Computed values

Calculations on OTi (Pm-3m, No. 221) with r²SCAN yield a site magnetic moment (max.) of 0.23 μ_B, a μ0M of 0.21 T, a modulus of the electron spin polarization P(EF) of 14 % and a ferromagnetic stabilization energy relative to the lowest competing magnetic order of 7.4 meV per magnetic atom.

Calculations on GaHg2Ta (P4/mmm, No. 123) with r²SCAN yield a B0 of 128 GPa.

Calculations on Al2Te4Zn (Ama2, No. 40) with HSE06 yield a ΔHf of -0.59 eV per atom.

With HSE06, we obtain for alpha-GaGeTe a calculated band gap Eg of 0.91 eV.

Calculations on LuAP (AlLuO3) with PBEsol yield an average volume per atom of 9.9 Å^3/atom.

With r2SCAN+rVV10, we obtain for Cs4TeO5 (I4) an average volume per atom of 22.9 Å^3/atom.

With PBEsol, we obtain for Co2Mg2NiSi (Cmcm, No. 63) a B0 of 142 GPa.

Calculations on B4BiO12Sc3 (R3, No. 146) with DD-r2SCANH with spin-orbit coupling yield a calculated band gap Eg of 5.50 eV.

With r2SCAN+rVV10, we obtain for As7Cs4Ni3Ta2Zn2 (P-4m2, No. 115) a density ρ of 6.13 g/cm^3, a decomposition energy (negative if stable) of 32 meV atom⁻¹, a cohesive energy Ec of 3.82 eV per atom and a density of states at the Fermi level of 0.23 per eV per atom.

In the lab, CdO4Zn3 (alloy, P63mc) shows a band gap of 2.46 eV (film, near-band-edge luminescence). With HSE06, we obtain for CdO4Zn3 (P3m1, No. 156) a calculated band gap Eg of 1.75 eV.

Calculations on Ge4Sn13 (Fd-3m, No. 227) with r²SCAN yield an average volume per atom of 37.1 Å^3/atom.

Experimentally, CO3Sr (Pnma) has a formation enthalpy of -1218.4 kJ/mol (298 K). With r2SCAN+U, we obtain for calcite-type CO3Sr a ΔHf of -2.50 eV per atom.

With r²SCAN, we obtain for the (211) surface plane of L12 Pt3Sn (Pm-3m, No. 221) a surface energy of 1.57 J/m².

With r²SCAN, we obtain for the (10-1) surface of Sc3SbSe2 (C2/c) a vacuum work function of 3.39 eV.

Calculations on the (101) surface plane of AsZr3 (P4_2/n, No. 86) with r²SCAN yield a vacuum work function of 3.54 eV.

With r2SCAN+rVV10, we obtain for SSe4Sn3 (C2/m, No. 12) a ΔHf of -0.40 eV per atom.

Calculations on the (001) surface of HfHgAl (P2/m) with r²SCAN yield a surface energy of 0.38 J/m².

With r2SCAN+rVV10, with faces that a learned potential relaxed and DFT didn't, we obtain for Cs2CuNbTe4 (Fddd, No. 70) a nanoparticle formation energy ΔEf at a size of 5 nm, using slab models relaxed only with a machine-learned interatomic potential of -0.736 eV per atom.

Calculations on CsRbAgTeBr (Cmc21) with r2SCAN+rVV10 yield a density ρ of 4.54 g/cm^3, a decomposition energy (negative if stable) of 46 meV atom⁻¹ and a cohesive energy Ec of 2.97 eV per atom.

Calculations on the (210) surface of HfAuIn (F-43m) with PBEsol yield a surface energy of 1.76 J/m².

With r2SCAN+rVV10, we obtain for AsSb5Te3 (P3m1, No. 156) an average volume per atom of 30.6 Å^3/atom.

Calculations on B2CsO6V (Cmc2_1, No. 36) with r²SCAN yield a density ρ of 3.01 g/cm^3, a decomposition energy (negative if stable) of 85 meV atom⁻¹ and a cohesive energy Ec of 5.97 eV per atom.

With r2SCAN+rVV10, we obtain for Tm4Y3P3S6 (P31m) a B0 of 67 GPa.

Calculations on MgO2Rb2 (Ibam, No. 72) with r2SCAN for the defects, against the other code's G0W0 band edges yield a Fermi-level limit for hole doping measured upward from the one-shot GW valence band top of 0.56 eV and a depth of the n-type pinning level below the G₀W₀ quasiparticle CBM of 1.52 eV.